Within DFT-PBE, NiFeO2 (space group P4/mmm, no. 123) is found to have a volume of 9.8 Å³/atom.
Within DFT-PBEsol, GaCl2 (space group Pnna, no. 52) is found to have a volume of 26.5 Å³/atom. When it is measured, the volume is 27.92 Å³/atom (diffraction).